First-principles data

crystal, space group, method, remark, result, experimental value
InTi3, No. 223, r²SCAN, -, theoretical density 5.94 g/cm³; decomposition energy (negative if stable) 18 meV/atom; E_coh per atom 4.29 eV atom⁻¹; N(EF) 1.12 per eV per atom, -
Pa4Y3C10, No. 12, r²SCAN, -, magnetization M 0.00 μB/atom, -
R-3m PdCoO2(01-12)/R-3m CuAlO2(01-12), -, r2SCAN+rVV10, this method failed a lab check: work of separation, separation work 2.95 J m-2, -
Pt3La/ZrO2 interface, -, r2SCAN with HSE06 band edges, a learned potential made the glass; doubtful, p-type Schottky barrier height 3.68 eV, -
monolayer PtO2 stacked on monolayer PtSe2, -, HSE06 with r2SCAN's spin-orbit shift, -, calculated Eg(bottom layer) 1.74 eV; calculated Eg(top layer) 3.43 eV, -
Fd-3m C(110) on P21/c As2Se3(010), -, r2SCAN+rVV10, -, minimum interfacial distance 2.03 Å, -
"Fm-3m LiH(100)/R-3m LiCoO2(0001), fit 2", -, r2SCAN+rVV10 with HSE06 band edges, -, ΔEv (film relative to the substrate) 1.66 eV; ΔEc (film relative to the substrate) 1.37 eV, -
monolayer PtS2 stacked on monolayer PtTe2, -, HSE06 with r2SCAN's spin-orbit shift, -, calculated Eg(bottom layer) 0.646 eV; calculated Eg(top layer) 2.62 eV, -
P42/mnm V8N(100) on F-43m GaSb(110), -, r2SCAN+rVV10 with HSE06 band edges, this method failed a lab check: a barrier's change between two metals on one substrate, n-type Schottky barrier height 0.276 eV; p-type Schottky barrier height 0.338 eV, -
Pt3Ir on amorphous Al2O3, -, r2SCAN with HSE06 band edges, a learned potential made the glass; doubtful, p-type Schottky barrier height 3.03 eV, -
Cr4Mn3Zn2SbSe3S5, No. 157, r²SCAN, -, theoretical density 5.18 g/cm³; E_coh per atom 3.53 eV atom⁻¹; N(EF) 0.315 per eV per atom, -
monolayer BiTeCl stacked on monolayer HfSeS, -, HSE06 with r2SCAN's spin-orbit shift, -, calculated Eg(bottom layer) 1.41 eV; calculated Eg(top layer) 1.54 eV, -
InxGa1−xAs (x = 0.25)/InP on In0.25Ga0.75As(001), -, HSE06 + SOC, -, ΔEc (second layer relative to the first layer) 0.158 eV; ΔEv (first layer relative to the second layer) 0.372 eV; calculated Eg(first layer) 0.883 eV; calculated Eg(second layer) 1.41 eV, -
Fm-3m MgO(100)/P-3m1 Ge2Sb2Te5(0001), -, r2SCAN+rVV10, -, separation work 0.324 J m-2; minimum interfacial distance 3.39 Å; potential step due to the interface dipole -0.0629 eV, -
Rh/InGaAs2(001) Schottky contact, -, r²SCAN, -, interfacial energy σ 0.0860 J m-2, -
Im-3m K(110) on a Pbam Ca2SnO4(111) substrate, -, r2SCAN+rVV10 with HSE06 band edges, this method failed a lab check: a barrier's change between two metals on one substrate, n-type Schottky barrier height 0.686 eV; p-type Schottky barrier height 3.79 eV, -
Fm-3m CdF2(110)/P2_12_12_1 BaSiO3(001), -, r2SCAN+rVV10, -, separation work 1.18 J m-2; minimum interfacial distance 2.16 Å; potential step due to the interface dipole 0.606 eV, -
P-3m1 MgBr2(0001)/I-42m Ag2BaGeS4(100), -, r2SCAN+rVV10, -, separation work 0.174 J m-2; minimum interfacial distance 3.52 Å; potential step due to the interface dipole -0.226 eV, -
polar orthorhombic hafnia-type HfO2(210)/TiAl(101) interface, -, r2SCAN+rVV10, this method failed a lab check: a work of adhesion's change between two substrates, ideal work of separation (W_sep) 1.96 J m-2; interfacial work of adhesion (bounded above by 2γ of the metal) 1.96 J m-2; contact angle 92.4 °, -
TaN-terminated Ta2N(11−21)/Ta(110) interface, -, r2SCAN+rVV10, -, ideal work of separation (W_sep) 4.53 J m-2; interfacial work of adhesion (bounded above by 2γ of the metal) 4.53 J m-2; contact angle 54.2 °; interfacial spacing d 2.27 Å, -
Fm-3m VN(100)/P6/mmm YSi2(10-10), -, r2SCAN+rVV10, -, separation work 1.46 J m-2; minimum interfacial distance 1.94 Å; contact potential -0.706 eV, -
Pm-3m YZn(100)/Fm-3m BaS(100), -, r2SCAN+rVV10, -, minimum interfacial distance 2.34 Å; potential step due to the interface dipole 1.88 eV, -
Pm-3m FeCo(110) on a Fm-3m CdF2(110) substrate, -, r2SCAN+rVV10 with HSE06 band edges, this method failed a lab check: a barrier's change between two metals on one substrate, n-type Schottky barrier height 0.348 eV; p-type Schottky barrier height 4.88 eV, -
Ta3P, No. 82, r²SCAN, -, volume 16.2 A^3/atom, Ta3P (P42/n): volume = 16.15 Å³/atom (diffraction)